First-principles data

We ran r2SCAN+rVV10 on LaNaSe4Sn in Ama2, no. 40 and found that its net magnetization is 0.0 μ_B/atom.

When MoSi2-type CuZr2 is calculated with r2SCAN+rVV10, the hyperbolic bandwidth is 0.00 eV, the chroma is 6, the lightness L* is 81, the a* is -2, the CIELAB b* is -5 and the minimum ħω_p over polarizations is 3.55 eV.

We ran r²SCAN on K2O6UZr in Fm-3m, no. 225 and found that its formation energy per atom is -3.1 eV/atom.

When NaGeTaO5 in C2/c is calculated with r²SCAN, the net magnetization is 0.0 μ_B/atom.

We ran HSE on Y2UO6 in Immm and found that its theoretical bandgap is 3.1 eV.

When BrF6In2Ta in P-3, no. 147 is calculated with r2SCAN+rVV10, the theoretical bandgap is 2.1 eV.

When H2NiRh in C2/m, no. 12 is calculated with GGA-PBEsol, the net magnetization is 0.0 μ_B/atom.

When sodium metaborate in R-3c, no. 167 is calculated with r²SCAN, the volume per atom is 11 Å3/atom. In the lab, it shows a volume of 11.08 Å³/atom (diffraction).